Simulation summary

Crystal  Space group  Case  Functional  Remark  net magnetization [μ_B/atom]  experiment
URuGa₅  P4/mmm  -  PBEsol  not the ground state  0.22  -
Mo₅CoPd₃Pt  Pmm2  -  PBEsol  -  0.01  -
β-Mn2V2O7  C2/m  -2.4% biaxial strain in the (001) plane  HSE06  -  0.91  -
NiCr2SnO6  R3  -  r2SCAN  -  0.40  -
MgGdPd₄In₂  R3̄m  -  PBEsol+SOC  -  0.88  -
MnPd₂  Fmmm  -  PBEsol  -  0.00  -
CrPt₅P  P4/mmm  spin spiral with a rotation angle of 120°  LDA  -  0.00  -
FeCo₂Sn  P4/mmm  -  rMS-RPBEl  -  1.41  FeCo2Sn (Fm-3m): saturation moment per atom 1.295 μB (film, 5 K, magnetometry)
HfFe₄Co  F4̄3m  -  HSE06  -  2.08  -
V₃Nb₃Ge₂Si  P6̄2m  ↑↓↑↓ spin stacking of (0001) planes  OFR2  -  0.00  -
MgNiSn₂O₆  R3  -  r2SCAN  -  0.20  -
C₁₂H₁₁Cl₃CoN₆  P1̄  under an applied pressure of 0.5 GPa  r2SCAN+rVV10  -  0.09  -
NbTi₂O₆  P3̄1m  -  WC  -  0.00  -
IrCoAl₂  P4/mmm  +3% (001) biaxial strain  HSE06  -  0.14  -
Ni₉ZnBi₂  P4/mmm  -  WC  -  0.03  -
GdCo2Ge2  I4/mmm  +3% shear strain between [001] and [100]  r2SCAN  doubtful  0.00  -
Ti₂Fe₂RhPdAl₂  P4̄m2  -  v2-sregTM  doubtful  0.12  -
Na₂BiFeO₄  P2/m  lattice fixed to that of Na₂TlFeO₄  PBEsol  -  0.00  -
MgHf2Ni9  P4/mmm  -  r2SCAN  -  0.09  -
Sb₂RuFeO₆  Cm  -  LAK  -  0.60  -
TaRuNi₄  F4̄3m  -  LAK  -  0.43  -
NbV2Se4Te2  P3m1  -  HSE06+D3(BJ)  -  0.35  -
CsRb₂MnO₄  I4̄2m  under an applied pressure of 0.5 GPa  r2SCAN  -  0.25  -
Ag2MnSeO6  R3  spins up-up-down  HSE06  -  0.10  -